tetragonal InAlPSb (P-4m2)
functional: SevenNet-l3i5 (machine-learned potential)
formation enthalpy: -0.23 eV atom⁻¹

beta′-ZnAg (Pm-3m)
functional: PBEsol
D(E) averaged from about 0.2 eV below to about 0.2 eV above EF: 0.243 states/eV per atom
Fermi velocity averaged over the Fermi surface: 14.66 10⁵ m/s
arithmetic mean of the Voigt and Reuss shear moduli: 26.95 GPa
isotropic Young's modulus in the Voigt–Reuss–Hill (VRH) scheme: 74.96 GPa
C11: 121.2 GPa
C12: 110.7 GPa
lab value: C11 101.9 GPa (ultrasonic pulse-echo data of Matsuo 1980)

orthorhombic MgAgCu (Imma)
functional: PBE
remark: doubtful: the cell isn't fully relaxed
formation enthalpy: -0.07 eV atom⁻¹

BaSrHf2O6 (P4/mmm), +2% biaxial strain in the (100) plane
functional: PBEsol
mean in-plane normal stress in the tension-positive convention: 7.179 GPa